First-principles data

DFT-r2SCAN run on thortveitite-type scandium disilicate finished: κph,a (300 K, r2SCAN BTE) = 9.58 W/(m·K), BTE-calculated b-direction phonon thermal conductivity κph at 300 K in r2SCAN = 9.25 W/(m·K), lattice contribution to the c-axis thermal conductivity at 300 K from Boltzmann transport theory at the r2SCAN level = 10.27 W/(m·K), phonon mean free path at which the normalized cumulative κL reaches 0.5 (BTE with r2SCAN, T = 300 K) = 42.0 nm, lattice contribution to the thermal conductivity at 300 K (directional average, single isotope per element, r2SCAN + BTE) = 9.67 W/(m·K), four-phonon contribution to the total scattering rate of heat-carrying phonons at 300 K (BTE, r2SCAN) = 15.3 % [measured: thermal conductivity 9.3 W/(m K) (polycrystal, 295 K, steady-state thermoreflectance)]
DFT-r2SCAN run on ZnIn2Se4 [I-4] finished: κph,a (300 K, r2SCAN BTE) = 4.79 W/(m·K), BTE-calculated b-direction phonon thermal conductivity κph at 300 K in r2SCAN = 4.79 W/(m·K), lattice contribution to the c-axis thermal conductivity at 300 K from Boltzmann transport theory at the r2SCAN level = 5.64 W/(m·K), phonon mean free path at which the normalized cumulative κL reaches 0.5 (BTE with r2SCAN, T = 300 K) = 83.1 nm, lattice contribution to the thermal conductivity at 300 K (directional average, single isotope per element, r2SCAN + BTE) = 5.16 W/(m·K), four-phonon contribution to the total scattering rate of heat-carrying phonons at 300 K (BTE, r2SCAN) = 10.0 %
DFT-r2SCAN run on GaBiTeO₆ [P312] finished: κph,a (300 K, r2SCAN BTE) = 6.02 W/(m·K), BTE-calculated b-direction phonon thermal conductivity κph at 300 K in r2SCAN = 6.02 W/(m·K), lattice contribution to the c-axis thermal conductivity at 300 K from Boltzmann transport theory at the r2SCAN level = 4.72 W/(m·K), phonon mean free path at which the normalized cumulative κL reaches 0.5 (BTE with r2SCAN, T = 300 K) = 23.0 nm, lattice contribution to the thermal conductivity at 300 K (directional average, single isotope per element, r2SCAN + BTE) = 5.61 W/(m·K), four-phonon contribution to the total scattering rate of heat-carrying phonons at 300 K (BTE, r2SCAN) = 7.6 %
DFT-r2SCAN run on chalcopyrite magnesium silicon phosphide finished: κph,a (300 K, r2SCAN BTE) = 26.69 W/(m·K), BTE-calculated b-direction phonon thermal conductivity κph at 300 K in r2SCAN = 26.69 W/(m·K), lattice contribution to the c-axis thermal conductivity at 300 K from Boltzmann transport theory at the r2SCAN level = 26.11 W/(m·K), phonon mean free path at which the normalized cumulative κL reaches 0.5 (BTE with r2SCAN, T = 300 K) = 203.1 nm, lattice contribution to the thermal conductivity at 300 K (directional average, single isotope per element, r2SCAN + BTE) = 27.11 W/(m·K), four-phonon contribution to the total scattering rate of heat-carrying phonons at 300 K (BTE, r2SCAN) = 6.0 %
DFT-r2SCAN run on InMg₂SbO₆ [R3] finished: κph,a (300 K, r2SCAN BTE) = 11.20 W/(m·K), BTE-calculated b-direction phonon thermal conductivity κph at 300 K in r2SCAN = 11.20 W/(m·K), lattice contribution to the c-axis thermal conductivity at 300 K from Boltzmann transport theory at the r2SCAN level = 12.30 W/(m·K), phonon mean free path at which the normalized cumulative κL reaches 0.5 (BTE with r2SCAN, T = 300 K) = 79.0 nm, lattice contribution to the thermal conductivity at 300 K (directional average, single isotope per element, r2SCAN + BTE) = 11.63 W/(m·K), four-phonon contribution to the total scattering rate of heat-carrying phonons at 300 K (BTE, r2SCAN) = 3.0 %
DFT-r2SCAN run on In₂Ba₆O [P2₁/c] (remark: without scattering by electrons or spins; metallic, and in good metals electrons carry most of the heat; the lattice part leaves out scattering by electrons, so may be too high) finished: κph,a (300 K, r2SCAN BTE) = 0.36 W/(m·K), BTE-calculated b-direction phonon thermal conductivity κph at 300 K in r2SCAN = 0.34 W/(m·K), lattice contribution to the c-axis thermal conductivity at 300 K from Boltzmann transport theory at the r2SCAN level = 0.33 W/(m·K), lattice contribution to the thermal conductivity at 300 K (directional average, single isotope per element, r2SCAN + BTE) = 0.34 W/(m·K), largest eigenvalue of κ_lat (r2SCAN, phonon BTE, T = 300 K) = 0.36 W/(m·K)
DFT-r2SCAN run on SrTeO4 [Pbcn] finished: κph,a (300 K, r2SCAN BTE) = 3.26 W/(m·K), BTE-calculated b-direction phonon thermal conductivity κph at 300 K in r2SCAN = 1.80 W/(m·K), lattice contribution to the c-axis thermal conductivity at 300 K from Boltzmann transport theory at the r2SCAN level = 3.95 W/(m·K), phonon mean free path at which the normalized cumulative κL reaches 0.5 (BTE with r2SCAN, T = 300 K) = 21.2 nm, lattice contribution to the thermal conductivity at 300 K (directional average, single isotope per element, r2SCAN + BTE) = 3.04 W/(m·K), four-phonon contribution to the total scattering rate of heat-carrying phonons at 300 K (BTE, r2SCAN) = 6.0 %
DFT-r2SCAN run on BeCu₂GeTe₄ [I4̄] finished: κph,a (300 K, r2SCAN BTE) = 12.02 W/(m·K), BTE-calculated b-direction phonon thermal conductivity κph at 300 K in r2SCAN = 12.02 W/(m·K), lattice contribution to the c-axis thermal conductivity at 300 K from Boltzmann transport theory at the r2SCAN level = 10.91 W/(m·K), phonon mean free path at which the normalized cumulative κL reaches 0.5 (BTE with r2SCAN, T = 300 K) = 161.2 nm, lattice contribution to the thermal conductivity at 300 K (directional average, single isotope per element, r2SCAN + BTE) = 11.99 W/(m·K), four-phonon contribution to the total scattering rate of heat-carrying phonons at 300 K (BTE, r2SCAN) = 12.7 %
r²SCAN+rVV10 run on HfH₂S [R3m] finished: κph,a (300 K, r2SCAN BTE) = 35.44 W/(m·K), BTE-calculated b-direction phonon thermal conductivity κph at 300 K in r2SCAN = 35.44 W/(m·K), lattice contribution to the c-axis thermal conductivity at 300 K from Boltzmann transport theory at the r2SCAN level = 34.32 W/(m·K), phonon mean free path at which the normalized cumulative κL reaches 0.5 (BTE with r2SCAN, T = 300 K) = 120.4 nm, lattice contribution to the thermal conductivity at 300 K (directional average, single isotope per element, r2SCAN + BTE) = 36.02 W/(m·K), four-phonon contribution to the total scattering rate of heat-carrying phonons at 300 K (BTE, r2SCAN) = 3.9 %
r²SCAN+rVV10 run on chalcopyrite zinc silicon arsenide finished: κph,a (300 K, r2SCAN BTE) = 23.54 W/(m·K), BTE-calculated b-direction phonon thermal conductivity κph at 300 K in r2SCAN = 23.54 W/(m·K), lattice contribution to the c-axis thermal conductivity at 300 K from Boltzmann transport theory at the r2SCAN level = 21.21 W/(m·K), phonon mean free path at which the normalized cumulative κL reaches 0.5 (BTE with r2SCAN, T = 300 K) = 267.6 nm, lattice contribution to the thermal conductivity at 300 K (directional average, single isotope per element, r2SCAN + BTE) = 23.70 W/(m·K), four-phonon contribution to the total scattering rate of heat-carrying phonons at 300 K (BTE, r2SCAN) = 10.0 % [measured: thermal conductivity 14 W/(m K) (300 K), thermal conductivity 14 W/(m K) (298 K)]
DFT-r2SCAN run on sodium zinc orthosilicate [Pc] finished: κph,a (300 K, r2SCAN BTE) = 5.19 W/(m·K), BTE-calculated b-direction phonon thermal conductivity κph at 300 K in r2SCAN = 4.21 W/(m·K), lattice contribution to the c-axis thermal conductivity at 300 K from Boltzmann transport theory at the r2SCAN level = 5.86 W/(m·K), phonon mean free path at which the normalized cumulative κL reaches 0.5 (BTE with r2SCAN, T = 300 K) = 56.7 nm, lattice contribution to the thermal conductivity at 300 K (directional average, single isotope per element, r2SCAN + BTE) = 5.39 W/(m·K), four-phonon contribution to the total scattering rate of heat-carrying phonons at 300 K (BTE, r2SCAN) = 9.6 %
DFT-r2SCAN run on Ga₂Cu₂Se₃S [C2] finished: κph,a (300 K, r2SCAN BTE) = 7.38 W/(m·K), BTE-calculated b-direction phonon thermal conductivity κph at 300 K in r2SCAN = 6.89 W/(m·K), lattice contribution to the c-axis thermal conductivity at 300 K from Boltzmann transport theory at the r2SCAN level = 6.77 W/(m·K), phonon mean free path at which the normalized cumulative κL reaches 0.5 (BTE with r2SCAN, T = 300 K) = 177.1 nm, lattice contribution to the thermal conductivity at 300 K (directional average, single isotope per element, r2SCAN + BTE) = 7.11 W/(m·K), four-phonon contribution to the total scattering rate of heat-carrying phonons at 300 K (BTE, r2SCAN) = 12.0 %
DFT-r2SCAN run on La6MoO12 [R-3] finished: κph,a (300 K, r2SCAN BTE) = 2.71 W/(m·K), BTE-calculated b-direction phonon thermal conductivity κph at 300 K in r2SCAN = 2.71 W/(m·K), lattice contribution to the c-axis thermal conductivity at 300 K from Boltzmann transport theory at the r2SCAN level = 3.50 W/(m·K), phonon mean free path at which the normalized cumulative κL reaches 0.5 (BTE with r2SCAN, T = 300 K) = 34.2 nm, lattice contribution to the thermal conductivity at 300 K (directional average, single isotope per element, r2SCAN + BTE) = 2.98 W/(m·K), four-phonon contribution to the total scattering rate of heat-carrying phonons at 300 K (BTE, r2SCAN) = 5.1 %
DFT-r2SCAN run on orthorhombic barium disilicide finished: κph,a (300 K, r2SCAN BTE) = 1.31 W/(m·K), BTE-calculated b-direction phonon thermal conductivity κph at 300 K in r2SCAN = 1.59 W/(m·K), lattice contribution to the c-axis thermal conductivity at 300 K from Boltzmann transport theory at the r2SCAN level = 1.43 W/(m·K), phonon mean free path at which the normalized cumulative κL reaches 0.5 (BTE with r2SCAN, T = 300 K) = 33.9 nm, lattice contribution to the thermal conductivity at 300 K (directional average, single isotope per element, r2SCAN + BTE) = 1.45 W/(m·K), four-phonon contribution to the total scattering rate of heat-carrying phonons at 300 K (BTE, r2SCAN) = 4.9 % [measured: thermal conductivity 1.6 W/(m K) (polycrystal, 295 K), thermal conductivity 1.55 W/(m K) (293 K)]
DFT-r2SCAN run on UBa₂O₅ [C2/c] finished: κph,a (300 K, r2SCAN BTE) = 3.36 W/(m·K), BTE-calculated b-direction phonon thermal conductivity κph at 300 K in r2SCAN = 3.46 W/(m·K), lattice contribution to the c-axis thermal conductivity at 300 K from Boltzmann transport theory at the r2SCAN level = 4.09 W/(m·K), phonon mean free path at which the normalized cumulative κL reaches 0.5 (BTE with r2SCAN, T = 300 K) = 30.4 nm, lattice contribution to the thermal conductivity at 300 K (directional average, single isotope per element, r2SCAN + BTE) = 3.61 W/(m·K), four-phonon contribution to the total scattering rate of heat-carrying phonons at 300 K (BTE, r2SCAN) = 5.2 %
r²SCAN+rVV10 run on chalcopyrite silver gallium selenide finished: κph,a (300 K, r2SCAN BTE) = 0.71 W/(m·K), BTE-calculated b-direction phonon thermal conductivity κph at 300 K in r2SCAN = 0.71 W/(m·K), lattice contribution to the c-axis thermal conductivity at 300 K from Boltzmann transport theory at the r2SCAN level = 0.62 W/(m·K), phonon mean free path at which the normalized cumulative κL reaches 0.5 (BTE with r2SCAN, T = 300 K) = 4.2 nm, lattice contribution to the thermal conductivity at 300 K (directional average, single isotope per element, r2SCAN + BTE) = 0.69 W/(m·K), four-phonon contribution to the total scattering rate of heat-carrying phonons at 300 K (BTE, r2SCAN) = 34.4 % [measured: thermal conductivity 1.1 W/(m K) (single crystal, in the basal plane), thermal conductivity 1 W/(m K) (single crystal, along c)]